HSEsol gives MgCdSe2 (P-4m2) a volume per atom of 26.9 Å³/atom.

r²SCAN+rVV10 predicts that AgCs2S4Ta (Fddd) has a volume per atom of 31.8 Å³/atom. In the lab, it shows a volume of 32.40 Å³/atom (diffraction).

r2SCAN meta-GGA predicts that Hf3N3Zr (I-43m) has a volume per atom of 13.4 Å³/atom.

r2SCAN meta-GGA gives strontium zirconium selenide (Pnma) a volume per atom of 26.2 Å³/atom.

r2SCAN meta-GGA gives Sr3Ni4Zn4 (Immm) a volume per atom of 18.9 Å³/atom.

vdW-DF-cx predicts that Ir2Rh7 (P-31m) has a volume per atom of 13.7 Å³/atom.

r2SCAN meta-GGA gives GeMg2N4Sn (I-42m) a volume per atom of 12.7 Å³/atom.

r2SCAN meta-GGA predicts that AgGaLi (P63/mmc) has a volume per atom of 16.4 Å³/atom.

HSEsol gives K2CuNbS4 (Fddd) a volume per atom of 25.8 Å³/atom. In the lab, it shows a volume of 26.50 Å³/atom (diffraction).

r²SCAN+rVV10 predicts that CdNa2S2 (Ibam) has a volume per atom of 23.1 Å³/atom.

r²SCAN+rVV10 gives HfSSe (P3m1) a volume per atom of 23.8 Å³/atom.

r2SCAN meta-GGA predicts that strontium yttrium tantalate (Fm-3m) has a volume per atom of 14.5 Å³/atom. Experimentally, Sr2YTaO6 (P21/c) has a volume of 14.04 Å³/atom (293 K, diffraction).

r2SCAN meta-GGA predicts that GeO12S3Zn (R3c) has a volume per atom of 12.5 Å³/atom.

HSEsol gives CsEr3Se5 (Pnma) a volume per atom of 29.9 Å³/atom.

r2SCAN meta-GGA gives Ir2NiU (P4/mmm) a volume per atom of 15.6 Å³/atom.

r2SCAN meta-GGA gives As2CdSr2 (Cmc21) a volume per atom of 29.0 Å³/atom. In experiments on it, the volume is 28.52 Å³/atom (150 K, diffraction).

r²SCAN+U predicts that cubic strontium titanate has a volume per atom of 12.0 Å³/atom. In the lab, SrTiO3 (Pm-3m) shows a volume of 11.91 Å³/atom (diffraction).

r²SCAN+rVV10 predicts that chalcopyrite MgSiP2 (I-42d) has a volume per atom of 20.7 Å³/atom. Experimentally, MgSiP2 (I-42d) has a volume of 20.65 Å³/atom (diffraction).

r²SCAN0 gives Ba2ZnWO6 (Fm-3m) a volume per atom of 13.2 Å³/atom. When it is measured, the volume is 13.37 Å³/atom (diffraction).

r2SCAN meta-GGA gives LaPd6Zr (P4/mmm) a volume per atom of 17.2 Å³/atom.

PBE0 gives Bi2O5Ti (Cmc21) a volume per atom of 16.0 Å³/atom.

r2SCAN meta-GGA predicts that HfPt6Sc (P63/mmc) has a volume per atom of 16.0 Å³/atom.

r2SCAN meta-GGA predicts that LaTa2O6 (C2/m) has a volume per atom of 14.2 Å³/atom.

r²SCAN+rVV10 predicts that Bi3La4Te (I4/mmm) has a volume per atom of 35.7 Å³/atom.

r2SCAN meta-GGA gives CuLi2Sb (F-43m) a volume per atom of 15.6 Å³/atom.

r2SCAN meta-GGA predicts that Ge5Te6 (P-31c) has a volume per atom of 31.3 Å³/atom.

r²SCAN+rVV10 gives ordered HgSe0.25S0.75 (P3221) a volume per atom of 24.4 Å³/atom.

r2SCAN meta-GGA gives B3Ni5 (I4/mcm) a volume per atom of 8.4 Å³/atom.

r2SCAN meta-GGA gives NaHo4S5 (Immm) a volume per atom of 20.8 Å³/atom.

r²SCAN+U predicts that B6MnO18ScSr6 (P-1) has a volume per atom of 12.0 Å³/atom.

r²SCAN+rVV10 predicts that InLaO (P4/nmm) has a volume per atom of 23.5 Å³/atom.

r2SCAN meta-GGA gives Sc2ZnGa5 (Pbam) a volume per atom of 16.6 Å³/atom.